Calculated properties

Crystal, Symmetry, Functional, Remark, Result, measured
Ba2Eu2Sb2O, I4/mmm, r2SCAN+rVV10, -, ε′(633 nm) 9.1; imaginary relative permittivity (2nk) at 633 nm 3.4, -
HfZrCN, R3m, r2SCAN meta-GGA, -, CIELAB lightness L* 58; a* (CIELAB colour) 24; b* (CIELAB color) 11; chroma (C*ab) 26, -
KMnAlH6, P-6m2, HSE06 hybrid DFT, -, calculated bandgap 2.29 eV, -
Ba₄Zr₃TiO₁₂, I4mm, r2SCAN meta-GGA, -, band gap pressure coefficient 14.4 meV/GPa; calculated slope of Eg versus the natural logarithm of volume -2.23 eV; bulk modulus B 154 GPa, -
BaPdS₂, Cmcm, GW (G0W0@r2SCAN), -, QP weight at the VBM 0.72; quasiparticle renormalization factor Z at the CBM 0.74, -
AgSb₅O₁₃, Cmcm, r2SCAN meta-GGA, -, nearest-neighbour Sb–O distance 1.91 Å; nearest-neighbour Ag–O distance 2.59 Å, -
KCu₂Cl₄, Fddd, r2SCAN+U+rVV10, -, electronic DOS at the Fermi energy 0.75 per eV per atom, -
Ag2Au4Ga, C2/m, r2SCAN meta-GGA, -, bare Drude plasma energy 6.52 eV; minimum unscreened ħω_p over polarizations 5.56 eV; −ε′/ε″ (633 nm) 1.4; absorptance averaged over the solar spectrum in the opaque limit 24 %; VLT (10 nm film) 32 %; width of the hyperbolic region 0.00 eV, -
TiNbVZn, P4mm, r2SCAN meta-GGA, -, Nb quadrupolar coupling constant CQ (absolute value) 49.3 MHz; highest-frequency Nb NQR line 8.22 MHz; principal EFG component Vzz at the V site 2.36 ×10²¹ V/m²; EFG asymmetry parameter η at the V site 0.00; V quadrupolar coupling constant CQ (absolute value) 2.96 MHz; highest-frequency V NQR line 0.635 MHz, -
LaRu2IrB2, Cmmm, r2SCAN meta-GGA, "metallic, and in good metals electrons carry most of the heat", K/G 1.96; longitudinal acoustic velocity 5.88 km/s; shear-wave speed cs 3.24 km/s; vm 3.61 km/s; Debye temperature θD 450 K; minimum lattice thermal conductivity 1.2 W/(m K), -
Pd₄Zn₃Al₂, C2/m, r2SCAN meta-GGA, -, C46 -11.6 GPa, -
Ba₄Te₃Br₂, C2/m, r2SCAN+rVV10, -, nearest-neighbour Ba–Br distance 3.27 Å; nearest-neighbour Ba–Te distance 3.41 Å, -
BaInSn, Imm2, r2SCAN meta-GGA, -, atomic volume 34.8 Å3/atom, -
CmAt2, R3m, r2SCAN+rVV10, -, net magnetisation 8 μB per formula unit; Js 0.79 T, -
VWSn, I4/mmm, r2SCAN meta-GGA, -, K0 152 GPa, -
Ruddlesden-Popper Ba₃Zr₂S₇, I4/mmm, r2SCAN+rVV10, -, energy above the ground-state hull 7 meV per atom; cohesion energy 5.55 eV/atom; ρ 4.26 g/cm³, -
C2H8AuClN4S2, C2/c, r2SCAN+rVV10, -, VB1–VB2 splitting 0.13 eV, -
allabogdanite (Fe2P), Pnma, r2SCAN meta-GGA, -, Js 1.07 T; electron spin polarisation at εF -50 %, "Fe2P (P-62m): saturation moment per atom = 0.98 μB (single crystal, 4.2 K, magnetization along the principal axes)"
TaFe₄In, F4̄3m, r2SCAN meta-GGA, -, imaginary part of the dielectric constant due to interband transitions at 3 eV 17; imaginary part of the dielectric constant due to interband transitions at 5 eV 8.3, -
Ca₅Ni₁₅B₄, P6₃/mmc, r2SCAN meta-GGA, -, K0 131 GPa, -
Rb2NaFeF6, Fm-3m, r2SCAN+U shifted to the HSE06 gap, -, refractive index n (λ → ∞) 1.48; high-frequency relative permittivity 2.19; index of refraction at 589 nm 1.49; Abbe value 63; optical absorption edge at 1 μm⁻¹ (direct transitions only) 6.32 eV; calculated excess of the optical onset over the energy gap 1.02 eV, -
SbTeSe3, P21/m, r2SCAN+rVV10, -, ρ 5.09 g/cm³, -
Mg2Ta2Ir3, R-3m, r2SCAN meta-GGA, -, Ta quadrupolar coupling constant CQ (absolute value) 2034 MHz; highest-frequency Ta NQR line 436 MHz, -
Y₃Mg₃ZnGa₂, P6̄2m, r2SCAN meta-GGA, -, reflectance at a wavelength of 450 nm 58 %; reflectance at a wavelength of 550 nm 66 %; reflectance at a wavelength of 633 nm 58 %; reflectance at a wavelength of 650 nm 58 %, -